crystal  symmetry  case  measured  method  remark  V/N [Å³ per atom]
zirconium nickel germanide ZrNi2Ge3  I4/mmm, #139  -  -  PBEsol  -  15.1
yttrium sulfide  Fddd, #70  +1% biaxial strain in the (001) plane  unstrained Y2S3 (P21/m): volume = 23.57 Å³/atom (293 K, diffraction)  CHGNet 0.3.0 (machine-learned potential)  -  26.8
USbBi  P4/nmm, #129  +3.6% biaxial strain in the (001) plane  -  PBEsol  -  28.7
Pb4Sn4Se2Te3S3  Pm  -  -  PET-OMAD-S (machine-learned potential)  -  29.1
scheelite-type lutetium arsenate  -  -  LuAsO4 (I41/amd): volume = 12.53 Å³/atom (diffraction)  HSE06  -  11.3
WRe4Al intermetallic  F-43m, #216  -  -  r2SCAN  -  15.7
barium thallium niobium oxide Ba2TlNbO6  R-3, #148  -0.8% uniaxial strain along [0001]  -  MACE-MPA-0 (machine-learned potential)  -  15.6
PbCd2ZnSe4  P1  -  -  PET-OMat-S (machine-learned potential)  -  27.9
8H-zinc sulfide  -  -2.4% biaxial strain in the (11-20) plane  unstrained ZnS (8-layer polytype, P63mc): volume = 19.71 Å³/atom (diffraction)  MACE-MPA-0 (machine-learned potential)  -  19.7
iridium cobalt palladium silicide Ir2CoPdSi2  P3m1, #156  -3% biaxial strain in the (0001) plane  -  PET-OMat-S (machine-learned potential)  -  13.2
lanthanum yttrium antimonide La5Y3Sb8  R-3m, #166  +0.75% biaxial strain in the (0001) plane  -  PBEsol  -  31.9
Hf3Ru4Zn intermetallic  R-3m, #166  -  -  SevenNet-0 (machine-learned potential)  -  16.3
UAgCu4 intermetallic  F-43m, #216  -  -  PBEsol  not the ground state  14.5
Pd2Ni3In2  C2/m  -  -  HSEsol  -  13.9
Sc4C3  I-43d  +1.5% biaxial strain in the (001) plane  -  r2SCAN  -  13.7
CrV2MoN4  P-3m1  P-3m1 order with 9% unlike pairs  -  PBEsol  -  8.6